crystal  space group  case  method  remark  result  lab value
SnNiO2Cl2  -  2D form, +0.75% uniaxial strain along a shortest lattice vector  LDA  -  highest spin magnetic moment among all atomic sites 1.463 Bohr magnetons; strain energy per atom 0.375 meV per atom  -
monoclinic Mn2Cu2AsSb  P21/m  -1.5% uniaxial strain along [100]  PBE  -  maximum first-shell Sb–neighbour separation r_max 2.956 Å; average Poisson strain 0.718 %  -
orthorhombic perovskite potassium metaniobate  -  +2% uniaxial strain along [100], other dimensions held  PBE  without LO-TO splitting  highest-frequency Γ mode without LO–TO splitting 595 cm⁻¹  unstrained KNbO3 (orthorhombic perovskite, Amm2): highest zone-centre phonon 602 cm⁻¹ (ceramic, 300 K, Raman scattering)
tetragonal Ni3Co3Pt2  P4mm  -  PBEsol  -  magnetic moment per atom 1.00 μB/atom  -
hexagonal TaGe  P63/mmc  -  PW91  -  mean atomic volume 22.2 Å3/atom  -
hexagonal ZrSiC2  P63mc  -  PBEsol  -  electron band mass 0.45 mₑ  -
hexagonal zinc germanium dinitride (ZnGeN2)  P-6m2  at 1.5 GPa  PBE+D3(BJ)  -  density of states N(E) averaged over approximately E_F ± 0.2 eV 0.384 states/eV per atom  -
monoclinic Al5Cu3Co  P2/m  at 6 GPa  PBE  -  calculated energy band gap 0.00 eV  -
monoclinic In2GeSiO7  Cm  -  PBEsol  -  formation energy per atom -2.03 eV per atom  -
GeSnO4  P-3m1  at 2 GPa  PBE  -  reciprocal of the direction-averaged inverse hole effective mass 2.789 mₑ  -
orthorhombic titanium monosilicide (TiSi)  Cmmm  -  vdW-DF2  -  mean atomic volume 15.7 Å3/atom  -
In2SeS  R3m  -  GW (G₀W₀@PBE)  -  calculated energy band gap 1.17 eV  -
IrCu  P-6m2  +2.25% biaxial strain in the (0001) plane, other dimensions held  r2SCAN  -  density of states N(E) averaged over approximately E_F ± 0.2 eV 1.254 states/eV per atom; mean Fermi velocity ⟨v_F⟩ 2.856 10⁵ m/s; strain energy per atom 24.81 meV per atom; avg. in-plane stress (+ = tension) 12.57 GPa  -
CrTiCP  Pm  -  PW91  -  calculated energy band gap 0.00 eV  -
body-centered cubic elemental lead  -  -  PBE  doubtful: the cell is unstable against strain in DFT  single-crystal elastic constant C11 24.00 GPa; single-crystal elastic constant C12 46.04 GPa; single-crystal elastic constant C44 17.05 GPa  -
cubic CrTiC2  Fd-3m  -  revPBE  doubtful: it includes the strain energy of another functional's geometry  total energy with respect to the R-3m-ordered phase 2.890 meV per atom  -
tetragonal Ge2BC2  I4/mmm  -  optB88-vdW  doubtful: it includes the strain energy of another functional's geometry  formation energy per atom 0.83 eV per atom  -
alpha-tin(II) oxide  P4/nmm  +1.5% biaxial strain in the (001) plane  LDA  -  calculated energy band gap 0.26 eV  unstrained SnO (P4/nmm): band gap 0.7 eV
HfSSe  P21/m  -  PBE+D3(BJ)  -  bulk modulus 37 GPa  -
Cu2NiSn  Amm2  -  SevenNet-0 (machine-learned potential)  -  formation energy per atom -0.08 eV per atom  Cu2NiSn (alloy, Fm-3m): formation enthalpy -56.39 kJ/mol (298 K, tin solution drop calorimetry)
B2PN  -  2D form  WC  -  lowest optical phonon frequency at Γ (imaginary shown as negative) 104.6 cm⁻¹  -
tetragonal La2MgO4  I4/mmm  +1.5% shear strain between [110] and [001]  PBEsol  -  mean nearest-neighbour (NN) spacing 2.118 Å; min. La–1NN distance 2.304 Å; maximum first-shell La–neighbour separation r_max 2.805 Å  -
tetragonal TiHfSr2O6  P4/mmm  -  PBE  -  formation energy per atom -3.25 eV per atom  -
orthorhombic InCsCl2  Cmcm  on the lattice of CsNaCl2  r2SCAN  -  calculated minimum vertical band gap 1.302 eV  -
NiClI  -  2D form, +1% biaxial strain in its plane  r2SCAN  -  magnetic moment per atom 0.67 μB/atom  -
rhombohedral ordered AlP0.5Sb0.5  R3m  -  SCAN  -  calculated minimum vertical band gap 0.721 eV  -
monoclinic barium bismuth oxide  C2/m  -  r2SCAN  -  a 10.65 Å; lattice parameter b 6.156 Å; c-axis lattice parameter 6.214 Å; mass per unit volume 7.881 g/cm³; mean nearest-neighbour (NN) spacing 2.262 Å; angle between the a and c axes of the conventional cell 125.3 deg  a = 6.182, b = 6.136, c = 8.663 Å (monoclinic distorted perovskite, ceramic, 300 K, X-ray powder diffraction, on the paper's own axes); BaBiO3 (orthorhombic): density 7.88 g/cm³
monoclinic ordered Ge0.5Si2.5N4  Pm  -1.5% biaxial strain in the (100) plane  GFN1-xTB (tight binding)  -  electron band mass 0.90 mₑ  -
rhombohedral Si5C3Ge2  R3m  -  MACE-MPA-0 (machine-learned potential)  -  G_H 41.68 GPa; E_VRH 110.2 GPa; single-crystal elastic constant C11 139.6 GPa; single-crystal elastic constant C12 55.00 GPa; single-crystal elastic constant C13 85.25 GPa; single-crystal elastic constant C33 254.0 GPa  -
hexagonal AlGaInN3  P63mc  -  LDA  -  reciprocal of the direction-averaged inverse hole effective mass 0.476 mₑ  -
cubic Pb3Y  Pm-3m  -  PET-MAD-S 1.6 (machine-learned potential)  -  mean atomic volume 28.8 Å3/atom  volume 28.05 Å³/atom (diffraction)
BaPbTi2O6  Pmm2  -1% uniaxial strain along [001]  SevenNet-0 (machine-learned potential)  doubtful: it relaxed to a cell whose proportions differ from the given one's by over 8%  mean atomic volume 14.0 Å3/atom  -